First-principles data

[PBEsol+DMFT] ZrMnNa2Se4 [P2/m], neutral vacant Na site (site 1 of 2), 32 atoms per supercell (remark: not the ground state): largest lasting moment of a d shell in the paramagnet = 4.666 μB, largest instantaneous moment of a d shell = 4.705 μB
[GGA-PBEsol] Ir5Mo4Mg [P4/mmm] (remark: without LO-TO splitting): top optical phonon = 307 cm-1
[HSE] BiCuSr [P63/mmc], Cu-site Cd, 1 in every 8 substituted: calculated gap between filled and empty levels = 0.000 eV
[HSE] In3Y4Mg (1 0 0) surface [I4/mmm], 5.2 Å thick film: calculated band gap = 0.00 eV
[HSEsol] Sr2Fe2OSe2F2 [I4/mmm], (100) surface, 6.0 Å film (remark: doubtful: the result may owe much to the strain of another method's geometry): work function = 3.76 eV
[LDA] AlGa2B2As5 (11-20) surface [R3m], 3.7 Å thick film: ionization energy = 5.50 eV
[r²SCAN] In4Ga3Sb7 [I-4m2], Al substituting for Ga (site 2 of 2), 1 in 6: substitution energy = -0.07 eV
[r²SCAN] PdHf2Si2 (1 0 0) surface [C2/m], 4.5 Å thick film: work function = 4.12 eV
[OFR2] ZrSi2 [C2/c], Si-site Pb (next to 4 Si and 4 Zr), 1 in every 20 substituted: density of states within about 0.4 eV of the Fermi level = 0.283 states/eV per atom
[GGA-PBEsol] GaY [Cmcm]: volume = 23.2 Å³/atom; vs expt.: volume = 23.79 Å³/atom (diffraction)
[AM05] Na6OTe2 [P-3m1], neutral Na vacancy, 27-atom cell, from the pure elements (remark: doubtful: it includes the strain energy of another functional's geometry): defect formation energy = 2.15 eV
[PET-MAD-S 1.6 (machine-learned potential)] BaTa2Se2S4 [Cm] (remark: doubtful: the cell and its end members may not have kept one structure): energy of mixing from BaTa2S6 and BaTa2Se6 in the C2/m structure = -5.401 meV/atom
[HSE] Ga2Ni4Sr (1 0 1) surface [I4/mcm], 7.9 Å thick film: work function = 3.29 eV
[r²SCAN] GaCu2Ti [Fm-3m]: density of states within about 0.4 eV of the Fermi level = 0.398 states/eV per atom
[MS-B86bl] ordered Ta0.5Nb0.5Au (0 1 0) surface [Cmm2], 4.2 Å thick film: density of states within about 0.2 eV of the Fermi level = 0.685 states/eV per atom
[r²SCAN] GaY8Se4S3 [R-3m], Se-site Cl (site 2 of 2), 1 in every 8 substituted: lattice constant a = 8.007 Å, lattice constant c = 20.01 Å, mean distance from the doped site to its 6 nearest neighbours = 3.012 Å, change in volume per atom = -0.253 %
[HSE] Rb2ThPbS4 [P2/m]: lattice constant a = 7.439 Å, lattice constant b = 4.265 Å, lattice constant c = 8.008 Å
[TM] ordered Sn0.5Ge0.5 (0001) surface [P63/mmc], 7.1-Å-thick slab passivated with hydrogen: ionization energy = 4.62 eV
[r2SCAN+SOC] YLaGeSe [R3m], neutral vacant Se site, 28 atoms per supercell: density of states within about 0.4 eV of the Fermi level = 0.294 states/eV per atom
[HSE] TiSi2 [P3212], As substituting for Ti, 1 in 9: substitution energy = 4.25 eV
[GGA-PBEsol] MnCuCs2I5Cl [Fmm2]: volume = 35.7 Å³/atom
[rMS-RPBEl] Ni7IrGeSi7 [Pm] (remark: doubtful: it includes the strain energy of another functional's geometry): energy of formation = -0.49 eV/atom
[HSE] Nb14MoIn [P4/mmm], Ta substituting for Nb (site 2 of 5), 1 in 28: substitution energy = 0.02 eV
[PET-OMAD-S (machine-learned potential)] Cu2Sr3O7 [I4/mmm], Sr-site Ca (9-fold site), 1 in every 12 substituted: substitution energy = 0.00 eV
[optB88-vdW] In2Rb2As2O [C2/m]: mean electron mass = 0.13 m_e
[MACE-MPA-0 (machine-learned potential)] spinel SnGe2N4, neutral vacant Sn site, 28-atom cell, μ_i = μ_i(pure element): defect formation energy = 5.47 eV
[PET-MAD-S 1.6 (machine-learned potential)] CdAlMo8Ge2C4 [Imm2]: shear modulus (Hill average) = 93.18 GPa, Young's modulus (Hill average) = 234.2 GPa, highest zone-centre vibration of the computed cell = 658.8 cm⁻¹, energy of mixing from Mo4AlGeC2 and Mo4CdGeC2 in the P-6m2 structure = 10.57 meV/atom, Poisson's ratio (Hill average) = 0.257, longitudinal speed of sound in a polycrystal = 5.835 km/s
[GGA-PBEsol] Au2K3RbP2 [Pm], neutral antisite Au on the K sublattice (site 3 of 3), 32-atom cell, μ_i = μ_i(pure element): defect formation energy = 1.16 eV
[HISS] RuAl6Si2 [P-62m], (10-10) surface, 5.8 Å film: calculated band gap = 0.00 eV
[HSE] Ni6Zn2Ge [P-62m], (10-10) surface, 17.6 Å film: work function = 4.59 eV
[GGA-PBEsol] MgBeSe2 [P3m1], (11-20) surface, 11.6 Å film: surface energy = 0.31 J/m2
[GGA-PBEsol] BiY6Se5 (0 1 0) surface [C2/m], 12.3 Å thick film: surface energy = 0.98 J/m2